Simulation summary

NdNi4In (F-43m), interstitial H by r2SCAN meta-GGA (remark: 4f moments left out) → single-atom hydrogen binding energy in the host 0.38 eV, partial atomic volume of a single added H atom 4.4 Å3, M_tot(host cell + one H atom) − M_tot(host cell) 0.00 μB
Cs7BiTe (Amm2) by r2SCAN+rVV10 → ΔEf -0.60 eV atom⁻¹
GaAs with 10^18.4 zinc dopant atoms per cubic centimetre, synthesized at 400 °C with the anion share set to 0.6 by HSE (33% exact exchange) defect energies in mass action (remark: an upper limit) → log10 of the number of compensating elementary charges per cm³ 12
Ca2Cd2ZnO5 (R-3m) by r2SCAN meta-GGA → ρ 5.96 g/cm3, signed distance to the hull of all other phases (positive above) 56 meV/atom, cohesive energy (E_coh) 4.27 eV atom⁻¹
tetragonal YCo₂B₂C (I4/mmm, No. 139) by r2SCAN meta-GGA → ρ 6.20 g/cm3, signed distance to the hull of all other phases (positive above) 30 meV/atom, cohesive energy (E_coh) 6.02 eV atom⁻¹, total DOS at the Fermi energy 0.40 per eV per atom
monoclinic Ra₂BaTiO₅ (C2/m, No. 12) by r2SCAN meta-GGA → ρ 7.50 g/cm3, signed distance to the hull of all other phases (positive above) 45 meV/atom, cohesive energy (E_coh) 5.70 eV atom⁻¹
monoclinic Tl₂Si₄O₉ (C2, No. 5), (0 0 1) surface by r2SCAN+rVV10 → surface energy γ 0.30 J/m^2
monoclinic Bi₂MgS₄ (C2/m, No. 12) by r2SCAN+rVV10 → ρ 5.27 g/cm3, signed distance to the hull of all other phases (positive above) 22 meV/atom, cohesive energy (E_coh) 3.52 eV atom⁻¹
orthorhombic LaNiSi₂ (Cmcm, No. 63), (1 0 0) surface, no spin by r2SCAN meta-GGA → surface energy γ 1.47 J/m^2
β-gallium oxyhydroxide by DD-RSH-CAM with spin-orbit coupling → calculated energy gap 6.70 eV [expt.: GaO(OH) (Pnma): band gap 4.9 eV (nanostructure, UV-vis absorption)]
tetragonal LaBiO₃ (P4/nmm, No. 129) by r2SCAN+D4 → calculated energy gap 0.44 eV
aluminum–nickel alloy (Ni content: 0.11%, grain size: 200 nm, boundary type: Σ5(310)) by PBE segregation energy in McLean's isotherm → residual solute concentration in the matrix 0.046 at%